Computed values

Measurements on CuFeSb (P4/nmm) find an ordered moment of 1.5 μB (for Fe, neutron powder diffraction). According to hybrid DFT (HSE06), rhombohedral CuFeSb (space group R3m) has a density of states N(E) averaged over approximately E$_F$ ± 0.4 eV of 0.293 states/eV per atom, a DOS spin polarization near E$_F$ of -10.10 % and a largest local spin magnetic moment μ$_{spin}$ of 3.168 μB. According to HSEsol, Au4CuGa2 (space group Pbam) has a calculated band gap of 0.00 eV.